S8TaW3 in No. 25; GFN1-xTB (tight binding); cell volume per atom 16.8 A^3/atom
rhombohedral Al4C3, biaxially strained by +2.4% in the (11-20) plane; SevenNet-l3i5 (machine-learned potential); cell volume per atom 12.1 A^3/atom [experiment: unstrained Al4C3 (R-3m): volume = 11.42 Å³/atom (diffraction)]
LaLuMgO4 in No. 107, under an applied pressure of 6 GPa; r²SCAN; cell volume per atom 12.1 A^3/atom
ordered In0.6Ga0.4P in No. 160, -0.75% uniaxial deformation along [11-20]; GGA-PBEsol; cell volume per atom 23.2 A^3/atom
NbO6Sr2Zr in No. 123; GGA-PBEsol; cell volume per atom 13.5 A^3/atom
ordered Sn0.3Ge0.4Si0.3 in No. 8, biaxially strained by +3% in the (11-20) plane; revTPSS; cell volume per atom 26.5 A^3/atom
CuLaS2 in No. 14; GGA-PBEsol; cell volume per atom 19.8 A^3/atom [experiment: volume = 20.86 Å³/atom (diffraction)]
HfMoPt8 in No. 2, -1.2% uniaxial deformation along [001]; GGA-PBEsol; cell volume per atom 15.3 A^3/atom
purple plague (Al2Au) in No. 225; PBE+D3(BJ); cell volume per atom 18.0 A^3/atom [experiment: volume = 18.00 Å³/atom (diffraction)]
Hg5S3Se2 in I-4m2; Stillinger-Weber (force field); cell volume per atom 26.3 A^3/atom
AgAsS3Sr in No. 9; GGA-PBE; cell volume per atom 24.8 A^3/atom
Li2Se2V in No. 115, P-4m2 chemical order, 67% hetero-pairs; PET-OMat-S (machine-learned potential); cell volume per atom 21.4 A^3/atom